Calculated properties

Compound & Symmetry & System & Theory & Remark & top zone-centre optical mode [1/cm] & observed \\
\hline
orthorhombic Cs2Li4PSb & Pmm2 & - & MACE-MPA-0 (machine-learned potential) & without LO-TO splitting & 415 & - \\
orthorhombic CsKAuP & Ama2 & lattice parameters set to RbKAuP values & PBEsol & without LO-TO splitting & 322 & - \\
gamma-TeO2 & - & - & r2SCAN & without LO-TO splitting & 812 & TeO2 (P43212): highest zone-centre phonon = 786 cm⁻¹ (single crystal, 85 K, Raman scattering) \\
orthorhombic Ge2SiN4 & Imma & -2.25% (001) biaxial strain & r2SCAN & without LO-TO splitting & 937 & - \\
MoP & Cmcm & - & LDA & without LO-TO splitting & 449 & MoP (P-6m2): highest zone-centre phonon = 409 cm⁻¹ (single crystal, Raman at room temperature) \\
tetragonal LiScO2 & I-42d & - & r²SCAN+D3(BJ) & without LO-TO splitting & 665 & - \\
cubic TaRu2Cu & Fm-3m & - & PET-OMAD-S (machine-learned potential) & without LO-TO splitting & 199 & - \\
tetragonal Ag2ZnPbTe4 & I-42m & - & PBEsol & without LO-TO splitting & 182 & - \\
CoAuCu & P3m1 & - & MACE-MPA-0 (machine-learned potential) & without LO-TO splitting & 219 & - \\
Cu2MgGeTe4 & I-42m & - & r2SCAN & without LO-TO splitting & 262 & - \\
trigonal RhAg2CuAl4 & P3m1 & - & SevenNet-0 (machine-learned potential) & without LO-TO splitting & 329 & - \\
LiSnAs & R-3m & -3% biaxial strain in the (10-10) plane, other dimensions held & r2SCAN & without LO-TO splitting & 368 & - \\
trigonal ZnS & P3m1 & -1% (10-10) biaxial strain & HSE06 & without LO-TO splitting & 349 & unstrained ZnS (F-43m): highest zone-centre phonon = 277 cm⁻¹ (Raman scattering at room temperature) \\
TaWInC & P-6m2 & - & PBEsol & without LO-TO splitting & 694 & - \\
hexagonal ZrO & P-62m & +3.6% shear strain between [0001] and [1-100] & r2SCAN & without LO-TO splitting & 535 & - \\
tetragonal LaTeI & P4/nmm & - & r2SCAN & without LO-TO splitting & 145 & - \\
trigonal InGeBiS & P3m1 & - & rev-vdW-DF2 & without LO-TO splitting & 238 & - \\
orthorhombic B5N3PAs & Imm2 & applied [001]–[100] shear of +2.25% & PBEsol & without LO-TO splitting & 1023 & - \\
tetragonal BaAl4GeSi2 & P4/mmm & - & PBEsol & without LO-TO splitting & 351 & - \\
orthorhombic SrCuO2 & Cmcm & - & PET-OMAD-S (machine-learned potential) & without LO-TO splitting & 570 & highest zone-centre phonon = 580 cm⁻¹ (single crystal, polarized far-infrared reflectivity fit) \\
Ag3SO4F & P-43m & at 4 GPa & HSE06 & without LO-TO splitting & 1105 & - \\
Cr3Si-type Ti3Pt & - & +2% (111) biaxial strain & HSE06 & without LO-TO splitting & 307 & - \\
monoclinic NaHS & P21/m & lattice parameters set to NaHSe values & PBEsol & without LO-TO splitting & 2522 & - \\
tetragonal Ga4SnAs2Se & I-42m & - & SevenNet-l3i5+D3(BJ) (machine-learned potential) & without LO-TO splitting & 236 & - \\
cubic LiHfCu4 & F-43m & - & PBEsol & without LO-TO splitting & 366 & - \\
rhombohedral Ti2W3 & R-3m & - & r2SCAN & without LO-TO splitting & 276 & - \\
K2CaCl4 & C2/m & -1% biaxial strain in the (010) plane & r2SCAN & without LO-TO splitting & 260 & - \\
TaCoGe & P4/nmm & on the lattice of ZrCoGe & MACE-MPA-0 (machine-learned potential) & without LO-TO splitting & 232 & - \\
rhombohedral PdAu2Zn2 & R-3m & ε_biax = -1.5% in the (0001) plane, all other strains zero & HSE06 & without LO-TO splitting & 193 & - \\
cubic Cd3HgTe4 & P-43m & - & GAM & without LO-TO splitting & 120 & - \\
monoclinic Ca3MoO6 & C2/m & - & MACE-MPA-0 (machine-learned potential) & without LO-TO splitting & 740 & - \\
monoclinic HfZr2N & C2 & [100] axis strained uniaxially by +1% & r2SCAN & without LO-TO splitting & 501 & - \\